DFT results

PET-OMat-S (machine-learned potential) run on Co2CrGe [#123] finished: volume = 11.8 Å³/atom
optB88-vdW run on Cu3Pt2 [#139] finished: formation energy = -0.13 eV/atom
DFT (LDA) run on Au2GeSe3 [Cmc21] finished: calculated band gap = 1.00 eV
DFT-PBEsol run on CoAg2I4 [#111], moments aligned in the same direction finished: largest spin moment on one atom = 2.298 μB
DFT-r2SCAN run on Tl5Ir2 [#15] finished: elastic Debye temperature = 139.7 K
DFT-PBEsol run on InCuOTe [#129] finished: volume = 17.8 Å³/atom
PET-OMat-S (machine-learned potential) run on InCuNi2 [#123] finished: bulk modulus = 142 GPa
DFT-r2SCAN run on PbO2 [#12] finished: volume = 14.7 Å³/atom; vs experiment: PbO2 (P42/mnm): volume 13.88 Å³/atom (diffraction)